First-principles data

cubic SrCl2, neutral interstitial hydrogen (H(i)), 24 atoms per supercell by PBE+D3(BJ) -> calculated widest gap near the Fermi level 3.485 eV, calculated gap between filled and empty levels 3.485 eV [lab value: undoped SrCl2 (Fm-3m): band gap = 7.5 eV (Cl K and L2)]